DFT results

r²SCAN predicts that titanium niobium cobalt silicide (TiNbCoSi₂) (I-4m2) has a DOS within ~0.2 eV of E_F of 0.657 states/eV per atom, a spin polarisation near the Fermi level of 24.37 % and a max. atomic spin moment m_s of 1.563 Bohr magnetons.

r²SCAN-L gives KGeP (P3m1) a hole effective mass (harmonic mean over directions) of 0.410 mₑ.

PET-MAD-S 1.6 (machine-learned potential) predicts that hafnium(IV) oxide (HfO₂) (P4₂/nmc) has a V/N of 11.1 A^3/atom. Experiment gives HfO2 (P21/c) a volume of 11.53 Å³/atom (diffraction).

r²SCAN gives zinc blende ZnS (-3% uniaxial strain along [001], other dimensions held) an average nearest-neighbor distance ⟨d_NN⟩ of 2.309 Å, a shortest bond length from Zn to its first coordination sphere of 2.309 Å and a longest Zn–X distance (X = first-shell neighbor) of 2.309 Å.

PBEsol predicts that Ag₄H₃F (I4/mmm) has a DOS within ~0.2 eV of E_F of 0.056 states/eV per atom.

PBEsol predicts that elpasolite Cs₂KAlF₆ (remark: without LO-TO splitting) has a highest Γ-point phonon frequency of 548 cm^-1.

HSE06 predicts that platinum indium sulfide (Pt₃In₂S₂) (R-3m) has a computed band gap E_g of 0.00 eV.

MACE-MPA-0 (machine-learned potential) predicts that chalcopyrite BeGeN₂ has a bulk modulus of 198 GPa.